Computed values

PET-OMAD-S (machine-learned potential) predicts that GaAlP2 (R-3m) has an average volume per atom of 20.5 Å³/atom. r2SCAN meta-GGA predicts that Si3C (P-3m1) has an average volume per atom of 14.7 Å³/atom. Experiment gives ZnKF3 (Pm-3m) a volume of 13.29 Å³/atom (diffraction). PET-OMAD-S (machine-learned potential) gives cubic perovskite ZnKF3 an average volume per atom of 13.3 Å³/atom. DFT-LDA gives SnNbS2Se2 (P-6m2) an average volume per atom of 20.8 Å³/atom. r²SCAN+SOC gives Sr2RhGa (R3m) an average volume per atom of 33.0 Å³/atom. HSE12s predicts that Zn3Zr2Si (Pmm2) has an average volume per atom of 16.9 Å³/atom. vdW-DF-C09 predicts that CoRuSc2 (Fm-3m) has an average volume per atom of 15.2 Å³/atom. CHGNet 0.3.0 (machine-learned potential) predicts that Co4AlIn2Ge (Pmmm) (+3% biaxial strain in the (001) plane) has an average volume per atom of 14.0 Å³/atom. HSE06 hybrid DFT gives B5P3AsSb (R3m) an average volume per atom of 13.2 Å³/atom. r2SCAN meta-GGA predicts that Ga6PtNiCo4 (I4/mmm) (at 10 GPa) has an average volume per atom of 11.6 Å³/atom. GGA-PBEsol gives ordered In0.5Al0.5S0.5Te0.5 (Pm) (+0.5% biaxial strain in the (001) plane) an average volume per atom of 25.7 Å³/atom. GGA-PBEsol predicts that Sr3OSe2 (P-3m1) has an average volume per atom of 25.0 Å³/atom. GGA-PBEsol predicts that BeZn3Se4 (P-43m) has an average volume per atom of 20.9 Å³/atom. PET-OMat-S (machine-learned potential) gives MnCo2AuN (P4/mmm) an average volume per atom of 11.6 Å³/atom. HSEsol gives AsNO (I212121) an average volume per atom of 14.7 Å³/atom. rVV10 predicts that HfZr4Se10 (P-3m1) (+3% uniaxial strain along [11-20]) has an average volume per atom of 26.4 Å³/atom. r2SCAN meta-GGA predicts that Bi2ZnCaBa (Cmc2_1) has an average volume per atom of 33.4 Å³/atom. HISS predicts that TaNbAsP3 (P1) has an average volume per atom of 16.1 Å³/atom. GGA-PBEsol predicts that Ba2PbSnSe3S (Pm) (+1% uniaxial strain along [001]) has an average volume per atom of 30.8 Å³/atom. r2SCAN meta-GGA predicts that ZrAg2Cs2S3Se (P1) has an average volume per atom of 30.3 Å³/atom. r2SCAN meta-GGA predicts that V2RuTiN4 (P3m1) has an average volume per atom of 10.6 Å³/atom. PET-OMat-S (machine-learned potential) predicts that Cd2Rh2Ge (C2/m) has an average volume per atom of 18.3 Å³/atom. GGA-PBEsol gives Zn2MgO3 (I-4m2) (-2.25% biaxial strain in the (110) plane) an average volume per atom of 11.7 Å³/atom. MS-B86bl gives MgSrCu2 (P63/mmc) an average volume per atom of 23.5 Å³/atom. GGA-PBEsol predicts that AlLu (Pm-3m) (-0.8% uniaxial strain along [001]) has an average volume per atom of 20.8 Å³/atom. DFT-LDA predicts that AlB2N3 (P3m1) (at 5 GPa) has an average volume per atom of 7.1 Å³/atom. When unstrained ZrSi (Cmcm) is measured, the volume is 17.49 Å³/atom (diffraction). HISS predicts that β-ZrSi (Cmcm) (+3% biaxial strain in the (010) plane) has an average volume per atom of 18.2 Å³/atom. r2SCAN meta-GGA gives InCu2Mg3 (P4/mmm) (-0.75% biaxial strain in the (001) plane) an average volume per atom of 17.5 Å³/atom. r2SCAN meta-GGA gives CdSiAsN (I212121) an average volume per atom of 17.6 Å³/atom. Measurements on unstrained SiC (P63mc) find a volume of 10.34 Å³/atom (diffraction). GFN1-xTB (tight binding) gives 2H-SiC (-0.8% uniaxial strain along [1-100]) an average volume per atom of 11.3 Å³/atom. r²SCAN+D3(BJ) predicts that SnHfS4 (P2/m) has an average volume per atom of 22.9 Å³/atom. r2SCAN meta-GGA gives MoZr2CN (C2) an average volume per atom of 13.6 Å³/atom.